{"formula": "Ni9H", "sg": "I4/mmm", "xc": "r2SCAN", "formation energy per atom [eV/atom]": 0.01}
{"formula": "TaSbO4", "sg": "C2/c", "experimental value": "TaSbO4 (Pnna): volume = 13.37 Å³/atom (diffraction)", "xc": "PBE", "cell volume per atom [Å³ per atom]": 14.1}
{"formula": "YIrGe", "sg": "Pnma", "xc": "r2SCAN", "formation energy per atom [eV/atom]": -1.02}
{"formula": "NbScO4", "sg": "I41md", "xc": "r2SCAN", "G-modulus [GPa]": 93, "elastic modulus (E) [GPa]": 243}
{"formula": "LuAlSe3", "sg": "Pnma", "xc": "r²SCAN+rVV10", "mass density [g/cm³]": 5.32, "energy above the convex hull of competing phases [meV atom⁻¹]": 7, "cohesive energy (E_coh) [eV/atom]": 4.83}
{"formula": "CuTaS3", "sg": "Pnma", "experimental value": "volume = 19.80 Å³/atom (diffraction)", "xc": "r2SCAN", "cell volume per atom [Å³ per atom]": 21.3}
{"formula": "V2OI2", "sg": "I4/mmm", "xc": "a learned potential, which relaxed it where DFT didn't", "MLIP-relaxed volume [Å³ per atom]": 23.19, "formation energy from geometry optimization with a machine learning interatomic potential alone [eV/atom]": -1.084, "energy above the hull after geometry optimization with a machine-learning force field alone [meV atom⁻¹]": 223}
{"formula": "Bi2O5Se", "sg": "Cm", "experimental value": "Bi2O5Se (Aem2): volume = 15.91 Å³/atom (293 K, diffraction)", "xc": "r²SCAN+rVV10", "cell volume per atom [Å³ per atom]": 14.7}
{"formula": "ZnEuSbH", "sg": "P4/nmm", "xc": "r2SCAN", "cell volume per atom [Å³ per atom]": 19.9}
{"formula": "GaSeBr", "sg": "P21/c", "xc": "r²SCAN+rVV10", "cell volume per atom [Å³ per atom]": 27.6}
{"formula": "PtCuO3", "sg": "Cmmm", "xc": "PBE", "maximum local magnetic moment [μ_B]": 0.39, "μ_0M [T]": 0.00, "magnitude of the spin polarisation of the Fermi-level density of states [%]": 0.0, "energy by which FM order is favored over the best competing order [meV per magnetic atom]": -8}
{"formula": "SnNa2Cs6", "sg": "Fm-3m", "xc": "PBE", "total magnetic moment per atom [Bohr magnetons per atom]": 0.00}